Compound  Space group  System  Method  Volume [Å³ per atom]  experiment
HfTe5  Cmcm  -3% uniaxial strain along [100]  rev-vdW-DF2  33  unstrained HfTe5 (Cmcm): volume = 32.95 Å³/atom (diffraction)
WC-type MoC  -  -  DFT-LDA  10  -